Simulation summary

Compound & Space group & Case & experimental value & Functional & Result \\
\hline
hcp cadmium & - & - & - & PW91 & density of states within about 0.2 eV of the Fermi energy 0.343 states/eV per atom; free-carrier plasma energy averaged over all directions 8.291 eV; Drude ħω_p (ab-plane component) 8.136 eV; c-axis unscreened plasma energy 8.593 eV; direction-averaged ρλ 10.01 10⁻¹⁶ Ω m²; basal-plane ρλ 10.01 10⁻¹⁶ Ω m² \\
Tl2ClI & Amm2 & -1.6% biaxial strain in the (001) plane & - & rev-vdW-DF2 & a 4.941 Å; cell parameter along the b axis 4.453 Å; c-axis lattice parameter 12.59 Å; D$_{calc}$ 6.848 g/cm³; mean NN distance 3.147 Å; distance from iodine to the closest atom in its first coordination shell 3.281 Å \\
Zn$_{5}$S$_{3}$Se$_{2}$ & R3m, rhombohedral & - & - & Stillinger-Weber (force field) & cell volume per atom 21.1 Å³/atom \\
B1 lanthanum monotelluride & - & - & - & SevenNet-l3i5 (machine-learned potential) & isotropic shear modulus μ (Hill approximation) 13.48 GPa; Young's modulus (Voigt–Reuss–Hill average) 37.26 GPa; C$_{11}$ 128.2 GPa; C$_{12}$ 15.08 GPa; C$_{44}$ 1.94 GPa; isotropic Poisson ratio (VRH) 0.382 \\
HfTa2C3 & P-3m1 & - & - & GGA-PBE & density of states within about 0.2 eV of the Fermi energy 0.279 states/eV per atom \\
LiBiO3 & R3c & - & - & GGA-PBEsol & elastic-constant Debye temperature T$_{D}$ 432.2 K \\
boron nitride & Fmm2, orthorhombic & (010) plane strained biaxially by -2.4% & unstrained BN (F-43m): volume 5.91 Å³/atom (diffraction) & DFT-LDA & cell volume per atom 8.4 Å³/atom \\
NaBiSe$_{2}$ & R-3m, rhombohedral & keeping the AgBiSe$_{2}$ lattice & - & GGA-PBEsol & mean NN distance 2.867 Å; ⟨d$_{NN}$⟩ (Na site, 6-fold coordination) 2.858 Å \\